Simulation summary

1. SnAg2Au (C2/m, #12): DFT-HSE06 density of states within about 0.4 eV of the Fermi level 0.268 states/eV per atom
2. InNb2Hf2 (I4/mmm, #139): BEEF-vdW density of states within about 0.4 eV of the Fermi level 0.897 states/eV per atom
3. AlB2-type MnB2, uniaxial [1-100] strain of +1.5%, laterally clamped: DFT (LDA) density of states within about 0.4 eV of the Fermi level 0.304 states/eV per atom, largest spin moment on one atom 2.221 μB [observed: unstrained MnB2 (P6/mmm): ordered moment 2.6 μB (for Mn, 77 K)]
4. Mo6Mn4CoPd (I4/mmm): DFT-r2SCAN density of states within about 0.4 eV of the Fermi level 0.812 states/eV per atom
5. Al4AuPt5Ca2 (Cmmm, #65), uniaxial strain ε = +1.5% along [001]: HSE12 (remark: doubtful) density of states within about 0.4 eV of the Fermi level 0.243 states/eV per atom, energy relative to the unstrained cell 2.937 meV/atom
6. AuGeSb (P3m1, #156): TPSS density of states within about 0.4 eV of the Fermi level 0.453 states/eV per atom
7. Al9CuRu2 (P-3m1, #164): DFT-r2SCAN density of states within about 0.4 eV of the Fermi level 0.318 states/eV per atom
8. InLa2CaN (P4/mmm, #123): LDA (VWN) density of states within about 0.4 eV of the Fermi level 0.557 states/eV per atom
9. RuMoTi2N2 (Imm2, #44): DFT-HSE06 density of states within about 0.4 eV of the Fermi level 0.369 states/eV per atom
10. Zr2GaN (Cm): DFT (LDA) density of states within about 0.4 eV of the Fermi level 0.391 states/eV per atom
11. ZnIr2Sn2 (C2/m): DFT-r2SCAN density of states within about 0.4 eV of the Fermi level 0.380 states/eV per atom
12. Ag2AuPdSc2 (Amm2, #38): BEEF-vdW density of states within about 0.4 eV of the Fermi level 0.497 states/eV per atom, energy of mixing from ScAuAg and ScPdAg in the I4mm structure -2.020 meV/atom
13. AuLa2 (Pnnm, #58), in the unit cell of La2Ir: rev-vdW-DF2 density of states within about 0.4 eV of the Fermi level 1.602 states/eV per atom
14. ZnMgLa2N (P4/mmm, #123): DFT-PBEsol density of states within about 0.4 eV of the Fermi level 0.678 states/eV per atom, shear modulus (Hill average) 42.89 GPa, Young's modulus (Hill average) 107.3 GPa, elastic constant C11 148.4 GPa, elastic constant C12 28.83 GPa, elastic constant C13 46.12 GPa
15. Ni8Co2FeMn (Fmm2, #42): optB88-vdW density of states within about 0.4 eV of the Fermi level 1.280 states/eV per atom, spin polarisation near the Fermi level -40.73 %, largest spin moment on one atom 2.847 μB
16. cubic FeSrO3: MS-PBEl density of states within about 0.4 eV of the Fermi level 0.208 states/eV per atom, spin polarisation near the Fermi level -15.97 %, largest spin moment on one atom 3.160 μB [observed: ordered moment 2.96 μB (cubic perovskite, single crystal, for Fe, 2 K, single-crystal neutron diffraction)]
17. MoNbS2Se2 (Amm2): HSE06+D3(BJ) density of states within about 0.4 eV of the Fermi level 0.390 states/eV per atom
18. ordered GeS0.5Se1.5 (Pmn21, #31): DFT-PBEsol density of states within about 0.4 eV of the Fermi level 0.346 states/eV per atom
19. L10 PtZn (P4/mmm, #123): WC density of states within about 0.4 eV of the Fermi level 0.220 states/eV per atom
20. ordered Mg0.75Hg0.25Se (Pm-3m, #221): DFT-HSE06 density of states within about 0.4 eV of the Fermi level 0.084 states/eV per atom, shear modulus (Hill average) 36.88 GPa, Young's modulus (Hill average) 93.63 GPa, highest zone-centre vibration of the computed cell 187.6 cm⁻¹, energy of mixing from MgSe and HgSe in the Fm-3m structure 30.15 meV/atom, Poisson's ratio (Hill average) 0.270
21. NbTiB2 (Pm, #6): rev-vdW-DF2 density of states within about 0.4 eV of the Fermi level 0.409 states/eV per atom
22. V5Ni (P2/m): r2SCAN+rVV10 density of states within about 0.4 eV of the Fermi level 1.187 states/eV per atom
23. TiTe2 (Cm): r2SCAN+D3(BJ) density of states within about 0.4 eV of the Fermi level 0.600 states/eV per atom
24. SrO4 (C2/c, #15): DFT-r2SCAN density of states within about 0.4 eV of the Fermi level 0.938 states/eV per atom, highest zone-centre vibration of the computed cell 1233 cm⁻¹
25. Zn3Au2CuLa3Mg3 (Imm2, #44): AM05 density of states within about 0.4 eV of the Fermi level 0.545 states/eV per atom
26. V3Al (P4/mmm): DFT-PBEsol density of states within about 0.4 eV of the Fermi level 0.862 states/eV per atom
27. SnHgS2 (P4/mmm, #123): rev-vdW-DF2 density of states within about 0.4 eV of the Fermi level 0.236 states/eV per atom
28. ordered MgMnSi0.5Ge0.5 (Imma, #74): DFT (LDA) (remark: not the ground state) density of states within about 0.4 eV of the Fermi level 0.660 states/eV per atom, spin polarisation near the Fermi level -11.74 %, largest spin moment on one atom 2.744 μB
29. NbCaB4 (P6/mmm, #191): AM05 density of states within about 0.4 eV of the Fermi level 0.281 states/eV per atom
30. Ta2C (P-31m, #162): HISS density of states within about 0.4 eV of the Fermi level 0.268 states/eV per atom
31. AgIn3Au4Sr4 (P1, #1): DFT-PBEsol density of states within about 0.4 eV of the Fermi level 0.517 states/eV per atom, shear modulus (Hill average) 15.26 GPa, Young's modulus (Hill average) 41.82 GPa, highest zone-centre vibration of the computed cell 145.8 cm⁻¹, energy of mixing from SrAuAg and SrAuIn in the C2/m structure 8.195 meV/atom, Poisson's ratio (Hill average) 0.370
32. ZnCu4Hf (F-43m, #216): DFT-HSE06 density of states within about 0.4 eV of the Fermi level 0.178 states/eV per atom